At the HSE12s level, TiHfMoC₃ (Imm2) shows a calculated bandgap energy of 0.00 eV.
According to HSE06, MgLuAlO₄ (Imma) ([010] axis strained uniaxially by +1%) has a calculated direct gap Eg,dir of 4.992 eV.
According to r2SCAN+D3(BJ), silicon monophosphide (R3m) has a length of lattice vector a of 3.504 Å, a unit-cell parameter c of 22.86 Å, a density ρ of 2.421 g/cc, a mean NN distance of 2.254 Å, a minimum first-shell coordination distance d_min of P of 2.254 Å and a longest center-to-vertex distance in the P coordination polyhedron of 2.254 Å. In experiments on SiP (Cmc21), the density is 2.4 g/cm³ (powder).
At the r2SCAN+D3(BJ)-ATM level, greenockite (cadmium monosulfide) ([0001] axis strained uniaxially by -2%) shows a calculated direct gap Eg,dir of 1.689 eV. In the lab, unstrained CdS (P63mc) shows a band gap of 2.5 eV.
At the Stillinger-Weber (force field) level, Cd₃SSeTe (Cm) shows a V/N of 28.6 Å³ per atom.
At the PBEsol level, CsHF (C2/m) (P = 1.5 GPa) shows a calculated direct gap Eg,dir of 5.584 eV.
At the LDA level, InS (Pnnm) (-3% biaxial strain in the (010) plane) (remark: doubtful: it relaxed to a cell whose proportions differ from the given one's by over 8%) shows an elastic strain energy of 8.446 meV per atom and an average in-plane normal stress (+ tensile, − compressive) of -1.986 GPa.
According to r2SCANh, Ca2SeTe (P4/mmm) has a calculated direct gap Eg,dir of 2.716 eV.
According to r2SCAN, Li₂AlGaI₈ (C2) ([001] axis strained uniaxially by +0.75%) has a minimum optical phonon frequency ω_min at the Γ point (imaginary modes negative) of 23.57 cm^-1, a ⟨ε∞⟩ of 3.326 and an orientationally averaged refractive index in the long-wavelength limit of 1.824.
According to MACE-MPA-0 (machine-learned potential), ZnTeO₄ (P2/c) (+2.4% (010) biaxial strain) (remark: without LO-TO splitting) has a highest-frequency Γ mode without LO–TO splitting of 671 cm^-1.
According to BEEF-vdW, Ni2AuCd (P4/mmm) (-1% uniaxial strain along [100]) has an electronic DOS in a window of about ±0.2 eV centered on the Fermi energy of 1.051 states/eV per atom, a mean Fermi speed of 2.671 10⁵ m/s, an elastic strain energy of 0.440 meV per atom and a σ_uniaxial (tensile > 0) of -0.498 GPa.
According to r2SCAN, Cu₂CdSnSeTe₃ (Cm) ([010] axis strained uniaxially by +3%) has an elastic strain energy of 4.545 meV per atom and a σ_uniaxial (tensile > 0) of 1.671 GPa.
According to PBEsol, Zr₃MoRh₂ (P4/mmm) has an electronic DOS in a window of about ±0.2 eV centered on the Fermi energy of 0.666 states/eV per atom, a shear modulus (VRH average) of 51.29 GPa, a Hill-averaged Young's modulus of 140.2 GPa, a stiffness matrix element C11 of 249.0 GPa, a stiffness matrix element C12 of 168.8 GPa and a stiffness matrix element C13 of 115.9 GPa.
At the HSE06 level, B₅P₂AsBi₂ (C2) (P = 5 GPa) shows a calculated direct gap Eg,dir of 2.103 eV.
According to LDA, Sr₂YScNi₄Zn₂ (C222) (at the lattice parameters of Sr₂YScPt₄Zn₂) has an electronic DOS in a window of about ±0.2 eV centered on the Fermi energy of 0.607 states/eV per atom.
At the MACE-MPA-0 (machine-learned potential) level, MgHgO2 (R-3m) shows a bulk modulus B0 of 87 GPa.
At the PBEsol level, Ba₂LaTaO₆ (R3̄) shows a static dielectric constant of 51.3. In experiments on Ba(La0.5Ta0.5)O3 (alloy), the static permittivity is 37 (ceramic, microwave frequency).
According to SG4, AuAlSSe (I2₁2₁2₁) has an E_f of -0.45 eV/atom.
According to HSE06, WRuIrRh (Pmmm) has a calculated bandgap energy of 0.00 eV.
According to r2SCAN, CsKGeCl₆ (F4̄3m) has a V/N of 28.5 Å³ per atom.
According to LDA, LiAuTe₂ (P3m1) has a V/N of 26.7 Å³ per atom.
At the r2SCAN+D3(BJ) level, HRhTe₂ (Pmn2₁) shows an E_f of -0.18 eV/atom.
According to r2SCAN, BeZnS₂ (P3m1) ([11̄00] axis strained uniaxially by -3%) has a length of lattice vector a of 3.549 Å, a unit-cell parameter c of 6.017 Å, a density ρ of 3.434 g/cc, a mean NN distance of 2.155 Å, a minimum first-shell coordination distance d_min of S of 2.098 Å and a longest center-to-vertex distance in the S coordination polyhedron of 2.311 Å.
At the HSE06 level, 10H-SiC (P3m1) (at 12 GPa) shows a V/N of 9.8 Å³ per atom. When SiC (P3m1) at ambient pressure is measured, the volume is 10.34 Å³/atom (diffraction).
According to PBEsol, L12 Cu3Al (Pm-3m) has an electronic DOS in a window of about ±0.2 eV centered on the Fermi energy of 0.298 states/eV per atom, a mean Fermi speed of 10.54 10⁵ m/s, a Drude plasma energy ħω_p averaged over directions of 8.883 eV and a bulk resistivity × MFP, directional mean of 6.948 10⁻¹⁶ Ω m².
At the N12 level, GaAlN₂ (P4/mmm) (+3% strain along [100], no Poisson relaxation) shows a calculated bandgap energy of 1.18 eV.
According to optB88-vdW, Cr6PdPtN2 (Fm-3m) (+2.25% shear strain between [001] and [110]) has a magnetization M of 0.00 μB per atom.
At the LDA level, LiSrN (P42/mmc) (remark: doubtful: it includes the strain energy of another functional's geometry) shows an E_f of -0.74 eV/atom.
At the r2SCAN level, ScHfIrAg (F-43m) shows an electron-phonon resistivity at 300 K of 46.0 uOhm cm.
At the HSE06 level, V₆IrGa (Pm3̄) shows a V/N of 13.2 Å³ per atom.
At the PBEsol level, Ba2AsCl (R-3m) (on the lattice of Ba2PCl) (remark: doubtful) shows a ⟨ε∞⟩ of 6.673 and an orientationally averaged refractive index in the long-wavelength limit of 2.583.
At the PBEsol level, BaMg₃Te₄ (P6₃/mmc) shows a V/N of 29.1 Å³ per atom.